Simulation summary

r2SCAN-L run on AlNi (space group P2_13) finished: N(E) within ~0.2 eV of E_F = 0.359 states/eV per atom
BEEF-vdW run on 1T'-TaTe2 (space group C2/m), at 4.5 GPa finished: volume = 25 A^3/atom [expt.: TaTe2 (C2/m) at ambient pressure: volume 26.32 Å³/atom (diffraction)]